Compound; Symmetry; System; Functional; Remark; Result; measured
Ni5CoPtRu; P4/mmm, No. 123; -; HSE06; -; average volume per atom 12 Å^3/atom; -
PdNbTa2; P4/mmm, No. 123; -; HSE06; without LO-TO splitting; top zone-centre optical mode 228 cm⁻¹; -
CdSnO3; P21/m; -; AK13; -; calculated VBM–CBM gap 2.1 eV; CdSnO3 (Pnma): band gap = 3.0 eV (powder)
InAl3Ca2O8; Pm, No. 6; -; r2SCAN; -; "average distance between Al and its 6 nearest neighbours 1.942 Å; average distance between In and its 6 nearest neighbours 2.115 Å"; -
BiSb5O8S; P1, No. 1; -; PBEsol; -; "mh* (harmonic average over directions) 1.049 m0; Hill-averaged shear modulus GH 22.23 GPa; E_VRH 52.49 GPa; highest zone-center phonon frequency of the computed cell 671.0 cm⁻¹; Poisson's ratio (Voigt–Reuss–Hill average) 0.181; speed of sound (longitudinal, polycrystalline) 3.020 km/s"; -
YCd2Si2; I4/mmm, No. 139; -; HSE06; -; DOS within ~0.2 eV of EF 0.231 states/eV per atom; -
GaWHf; Imma, No. 74; -; WC; -; DOS within ~0.2 eV of EF 0.655 states/eV per atom; -
ordered InAs0.25P0.75; Pm-3m, No. 221; uniaxial [110] strain of -1%; LDA (VWN); -; calculated VBM–CBM gap 0.0 eV; -